Calculations on Y₂Fe₂In intermetallic in #10 with SOGGA11 yield a V/N of 22.0 Å3/atom.
With LDA, we obtain for a neutral Mg vacancy defect in Cl₂I₂K₂Mg in #139 (35-atom supercell, elemental reference states) (remark: doubtful: it includes the strain energy of another functional's geometry) a defect formation enthalpy ΔHf of 5.62 eV.
With rVV10, we obtain for a Se atom occupying an As lattice site (next to 4 Ga) in As₅BGa₄ in #82 (1/15 substitution) (remark: doubtful: it includes the strain energy of another functional's geometry) an energy of substitution of 0.28 eV.
Calculations on Pb substituting for Sr in SrH2O2 in Pnma (1 in 8) with HISS yield a computed largest energy gap near the Fermi level of 5.836 eV and a computed energy gap between occupied and unoccupied states of 5.836 eV.
Calculations on a neutral Si vacancy defect in Mg₂N₄SiTi in #31 (32-site supercell) with r²SCAN yield a net spin magnetization integrated over the cell of 4 μ_B and a max. atomic spin moment ms of 0.643 μ_B.
With r²SCAN, we obtain for a vanadium atom occupying a Ni lattice site in trirutile nickel tantalate (1/4 substitution) a computed largest energy gap near the Fermi level of 1.795 eV and a computed energy gap between occupied and unoccupied states of 0.000 eV.
Calculations on the (112̄0) surface plane of Ni₃Ga₂Al intermetallic in #164 (film thickness 8.1 Å) with LDA yield a D(E) averaged from about 0.2 eV below to about 0.2 eV above EF of 0.523 states/eV per atom.
Calculations on RuPtNiAl3 in P4mm with HSE yield a computed VBM–CBM gap of 0.00 eV.
Calculations on the (001) surface plane of Mg₄CuGa intermetallic in #15 (film thickness 7.2 Å) with GGA-PBEsol yield a work function of 3.70 eV.
With HISS, we obtain for a neutral Zn-on-Mg antisite (12-fold site) in SrMg8Zn4 in C2/m (26-atom cell) (remark: doubtful) a D(E) averaged from about 0.4 eV below to about 0.4 eV above EF of 0.312 states/eV per atom.
With r²SCAN, we obtain for a (100)-cut slab of BiBrMgS₂ (≈13-Å-thick layer with the outermost Bi substituted by Sb, indices in the ordered crystal's lattice basis) a computed min. direct gap of 1.578 eV.
Calculations on the (112̄0) surface plane of IrCo₄Ag₃ intermetallic in #156 (film thickness 6.7 Å) with SevenNet-l3i5 (machine-learned potential) yield a surface energy of 1.58 J/m2.
Calculations on a Sb atom occupying a Te lattice site (site 5 of 6) in magnesium cadmium telluride (MgCd₂Te₃) in #156 (1/18 substitution) with HSE yield a computed largest energy gap near the Fermi level of 1.723 eV and a computed energy gap between occupied and unoccupied states of 0.000 eV.
Calculations on BaPd₂InAl intermetallic in #129 with GGA-PBEsol yield a V/N of 22.1 Å3/atom.
With GGA-PBEsol, we obtain for Zr₂CuAuIn₂ intermetallic in #115 (remark: doubtful: two programs disagree under PBEsol) a n at 193 nm of 1.401.
With HSE, we obtain for the (100) surface plane of silver zinc vanadium oxide (AgZnVO₄) in #82 (film thickness 10.1 Å) a surface energy of 0.44 J/m2.
Calculations on neutral antisite Zr on the Ge sublattice (site 1 of 3) in zirconium nickel germanide (ZrNi₆Ge₆) in #162 (39-site supercell) with GGA-PBEsol yield an average outward displacement of the defect's nearest neighbors of 0.110 Å and a largest displacement of a host atom of 0.135 Å.
With MACE-MPA-0 (machine-learned potential), we obtain for niobium vanadium carbide (Nb₄V₂C₃) in #157 a heat of formation of -0.48 eV atom⁻¹.
Calculations on neutral antisite Ir on the Y sublattice in YIrZn₄ intermetallic in #216 (24-atom supercell, elemental reference states) with GGA-PBEsol (remark: doubtful) yield a defect formation enthalpy ΔHf of 3.71 eV.
When MgO4V2 (Fd-3m) is measured, the ordered moment is 0.47 μB (for V, the component along c, at a low temperature, by neutron diffraction, on a single crystal). With HSE, we obtain for spinel MgO₄V₂ in #227 (remark: not the ground state) a max. atomic spin moment ms of 1.863 μ_B.
Calculations on chromium platinum palladium phosphide (CrPt₄PdP) in #123 with r²SCAN yield a D(E) averaged from about 0.4 eV below to about 0.4 eV above EF of 0.649 states/eV per atom, a spin polarization near EF of 68.83 % and a max. atomic spin moment ms of 3.440 μ_B.
With HSE, we obtain for the (100) surface of Nb2PdSi2 in P4/mbm (12.8 Å film) a D(E) averaged from about 0.2 eV below to about 0.2 eV above EF of 0.438 states/eV per atom.
With SCAN+rVV10, we obtain for lutetium oxyselenide(112̄0) surface in #194 (film thickness 5.6 Å) (remark: doubtful: it includes the strain energy of another functional's geometry) a surface energy of 1.35 J/m2.
With r2SCAN+D3(BJ), we obtain for a sheet of Hf4ZrSe10 in C2/m (1 layer) a cleavage energy of 0.34 J/m2.
Calculations on a Pb atom occupying a Sb lattice site in cadmium antimonide (CdSb₂) in #164 (1/18 substitution) with r²SCAN yield a D(E) averaged from about 0.4 eV below to about 0.4 eV above EF of 0.412 states/eV per atom.
Calculations on Mn3PtNi4 in Cmmm with LDA yield a computed VBM–CBM gap of 0.00 eV.
Experiment gives BaO (NaCl type, Fm-3m) a formation enthalpy of -553.5 kJ/mol (298 K). With optB86b-vdW, we obtain for NiAs-type barium monoxide in #194 (remark: doubtful: it includes the strain energy of another functional's geometry) a heat of formation of -2.79 eV atom⁻¹.
Calculations on an In atom occupying a Ge lattice site (next to 2 Ge, 2 Ta and 7 V) in tantalum vanadium germanide (Ta₃V₇Ge₆) in #189 (1/12 substitution) with r²SCAN yield a cell parameter a of 7.434 Å, a lattice parameter c of 4.968 Å, a doped-site bond distance d_avg, averaged over the 11 nearest neighbours of 2.759 Å and a ΔV_atom/V_atom of 1.529 %.
Calculations on a Sn atom occupying an In lattice site (next to 2 As and 2 Te) in AgAs₂In₃Te₂ in #115 (1/12 substitution) with SCAN+rVV10 yield a computed energy gap between occupied and unoccupied states of 0.000 eV.
Calculations on a Gd atom occupying a Ca lattice site in cubic calcium metasilicate perovskite in #221 (1/8 substitution) with r²SCAN yield an energy of substitution of 2.29 eV.
Calculations on an Au atom occupying a Ru lattice site in RuCuAl intermetallic in #216 (1/8 substitution) with AM05 yield a computed energy gap between occupied and unoccupied states of 0.000 eV.
With HSE, we obtain for a neutral P interstitial in Al5P4Sb in Cm (30-atom cell) a computed energy gap between occupied and unoccupied states of 0.000 eV.